Formula & Space group & Case & observed & Theory & Remark & Result \\
\hline
Y2RuCo3 & R-3m & - & - & vdW-DF & - & density of states within about 0.2 eV of the Fermi level 1.209 states/eV per atom; spin polarisation near the Fermi level -39.65 %; largest spin moment on one atom 0.915 μB \\
Cu3 Pt2 Sr1 & P6/mmm & lattice parameters set to SrPt$_2$Au$_3$ values & - & DFT-LDA & - & density of states within about 0.2 eV of the Fermi level 0.420 states/eV per atom \\
InGa2P2As & I-4m2 & - & - & PET-OMat-S (machine-learned potential) & - & elastic constant C44 46.92 GPa; Poisson's ratio (Hill average) 0.261; Vickers hardness (empirical estimate) 5.524 GPa; longitudinal speed of sound in a polycrystal 4.972 km/s; transverse speed of sound in a polycrystal 2.827 km/s; elastic Debye temperature 326.0 K \\
C2 P1 Sb1 Y4 & P-6m2 & - & - & HISS & - & calculated band gap 0.0 eV \\
Cs1 N1 O3 & R3m & - & Cs1 N1 O3 (hexagonal, P31): refractive index 1.55 & DFT (PBEsol) & - & lowest optical phonon at the zone centre (negative if imaginary) 86.10 cm⁻¹; mean electronic relative permittivity 2.257; long-wavelength refractive index (mean over directions) 1.502; birefringence (extraordinary less ordinary index) -0.185 \\
Z phase (TaCrN) & - & (001)-plane biaxial strain: -0.75% & - & r2SCAN meta-GGA & - & lattice constant a 2.972 Å; lattice constant c 7.406 Å; density 12.54 g/cm³; mean distance to the nearest neighbour 2.104 Å; shortest distance from Ta to its first shell of neighbours 2.133 Å; longest distance from Ta to its first shell of neighbours 2.329 Å \\
Cs1 In1 Te2 & I-4m2 & - & - & DFT (PBEsol) & - & hole mass (harmonic mean over directions) 0.743 m_e; shear modulus (Hill average) 12.34 GPa; Young's modulus (Hill average) 31.34 GPa; elastic constant C11 48.69 GPa; elastic constant C12 8.11 GPa \\
Hg1 Mg3 Se1 Te3 & Pm & - & - & TM & - & volume 32 Å³/atom \\
MgMnCo2 & P4/mmm & -2.25% biaxial strain in the (001) plane, other dimensions held & - & DFT-LDA & - & density of states within about 0.2 eV of the Fermi level 0.847 states/eV per atom; mean Fermi velocity 1.901 10⁵ m/s; spin polarisation near the Fermi level 61.98 %; largest spin moment on one atom 1.843 μB \\
Al1 Cu4 Sc1 Si1 Ti1 & P4/mmm & - & - & r2SCAN meta-GGA & - & formation energy -0.3 eV/atom \\
Cu1 Gd1 Ge2 Mn1 & I-4m2 & - & - & HSE06 hybrid DFT & - & bulk modulus 90 GPa \\
MgZnGe2As4 & I-4 & - & - & DFT-LDA & - & mean electron effective mass 0.03 m_e \\
BaMnSn & P4/nmm & - & - & DFT (PBEsol) & - & formation energy -0.2 eV/atom \\
Al1 Lu1 Si2 & P-3m1 & - & - & SevenNet-l3i5 (machine-learned potential) & - & elastic constant C44 31.27 GPa; Poisson's ratio (Hill average) 0.409; longitudinal speed of sound in a polycrystal 4.373 km/s; transverse speed of sound in a polycrystal 1.714 km/s; elastic Debye temperature 216.1 K \\
Cu2 S3 Sn1 & Imm2 & - & - & HISS & doubtful & calculated smallest direct gap 1.156 eV \\
B2 Co3 Ho1 & P6/mmm & - & saturation moment per atom 1.627 μB (magnetization at 4.2 K up to 7 T) & LDA+U & doubtful & net magnetic moment 0.7 μB/atom \\